DFT results

1. ordered CsNa0.75Li0.25Se (space group I-42m, no. 121): PBEsol calculated E_gap 2.21 eV
2. Sr2Cd4AlInSi2 (space group C2), at 1.5 GPa: r²SCAN min. optical phonon freq. at Γ (imag. as negative) 51.24 cm^-1
3. Ta2W2Ir (space group I4/mmm, no. 139): PBEsol cell volume per atom 16.2 Å^3/atom
4. L12 Pt3Cd, keeping the Pt3In lattice: PET-MAD-S 1.6 (machine-learned potential) (remark: without LO-TO splitting) highest-frequency Γ mode without LO–TO splitting 182 cm^-1
5. lithium peroxide (space group P42/mnm, no. 136), 12 GPa: PBEsol (remark: without LO-TO splitting) highest-frequency Γ mode without LO–TO splitting 892 cm^-1 [lab value: LiO (P63/mmc) at ambient pressure: highest zone-centre phonon = 790 cm⁻¹ (powder, Raman)]
6. ordered Ba0.8Sr0.2Te (space group R-3m, no. 166): optB88-vdW calculated E_gap 1.63 eV
7. CrNi2 (space group Immm, no. 71), keeping the MoNi2 lattice: PBEsol DOS within ~0.2 eV of E_F 1.075 states/eV per atom, mean magnitude of the group velocity on the Fermi surface 2.494 10⁵ m/s
8. Ba2Fe2OS2F2 (space group I4/mmm, no. 139): r²SCAN min. optical phonon freq. at Γ (imag. as negative) 72.23 cm^-1